* orthorhombic MoO2 (molybdenum dioxide) (Pnma): r²SCAN+U volume per atom 11.9 Å3/atom; vs experiment: MoO2 (P21/c): volume = 10.96 Å³/atom (diffraction)
* monoclinic Cs2Na2B10O17 (C2/c): r²SCAN+rVV10 r2SCAN full-QHA average linear CTE at 300 K 13.1 ppm/°C, proportion of the positive part of the thermal expansion coefficient α at 300 K cancelled by phonons with Grüneisen parameter γ < 0, from the r2SCAN functional 7 %, minimum principal CTE α_min at 300 K (r2SCAN) -1.7 ppm/°C, r2SCAN linear thermal expansion coefficient (LTEC) along the direction of maximum expansion at 300 K 34.0 ppm/°C
* tetragonal BaCu2V2O8 (I-42d): r²SCAN+U volume per atom 12.8 Å3/atom; vs experiment: volume = 12.72 Å³/atom (diffraction)
* KErSe2 (R-3m): r²SCAN+rVV10 rigidity modulus 29 GPa, elastic modulus (E) 71 GPa
* orthorhombic Cs2PdAs2 (Cmcm), temperature: 300: r²SCAN+rVV10 κL along c at 300 K (r2SCAN-BTE) 1.00 W/m-K
* tetragonal LiCu2PS4 (I-42m): r2SCAN meta-GGA S release energy relative to solid S 0.65 eV per S atom, weight loss as sulfur in the first decomposition step 38.3 %
* hexagonal K3As (potassium arsenide) (P6_3/mmc): r²SCAN+rVV10 magnetic moment 0.00 μB per atom
* monoclinic Li4Ni3Ti3Sb2O16 (C2/m): r²SCAN+U magnetic moment 0.00 μB per atom
* cubic CsVN2 (Fd-3m): derived from r²SCAN and from AFQMC on cohesion (with the RPA's size correction) AFQMC cohesive energy density 0.259 eV/Å³
* alpha-cesium monoantimonide: r2SCAN meta-GGA theoretical density 4.38 g/cc, energy relative to competing phases -38 meV atom⁻¹, atomization energy per atom 2.23 eV atom⁻¹; vs experiment: density = 4.58 g/cm³ (X-ray)
* dittmarite-type KMgPO4·H2O, (021)-oriented surface: r²SCAN+rVV10 (remark: perhaps lowered by a distortion) E_surf 0.73 J m-2
* Cd8Se7S (F-43m): HSE06 hybrid DFT calculated Eg (with SOC) 1.44 eV
* tetragonal Ba3CrO5 (I4/mcm): r²SCAN+U theoretical density 5.81 g/cc, energy relative to competing phases -9 meV atom⁻¹
* monoclinic Ca3Ag4Al7 (C2/m): r2SCAN meta-GGA calculated band gap Eg 0.00 eV
* Ba2NbO3N (Cmcm): GW (G₀W₀@r²SCAN) calculated band gap Eg 1.68 eV
* hexagonal NiSn (P6_3/mmc): r2SCAN meta-GGA volume per atom 17.0 Å3/atom; vs experiment: volume = 18.18 Å³/atom (diffraction)
* beta-gold monoselenide (C2/m): optB86b-vdW volume per atom 23.2 Å3/atom; vs experiment: volume = 23.02 Å³/atom (diffraction)
* cubic In4GeS4 (Pa-3): r2SCAN meta-GGA magnetic moment 0.00 μB per atom
* Li2HfSe3 (C2/m), (001) surface: r²SCAN+rVV10 IP 4.22 eV
* Mn3Al2Ge (Pmmm): r2SCAN meta-GGA formation energy -0.25 eV atom⁻¹
* orthorhombic KLiZrS3 (Cmcm): HSE06 hybrid DFT magnetic moment 0.00 μB per atom
* orthorhombic NiIn5 (Pmma): the RPA on formation and cohesion (on r²SCAN's orbitals) E_coh (RPA) 2.84 eV atom⁻¹
* cubic La2O (Fd-3m): r2SCAN meta-GGA magnetic moment 0.40 μB per atom
* CaO2 (I4/mmm): HSE06 hybrid DFT calculated smallest valence-to-conduction band separation at the same k-point 5.05 eV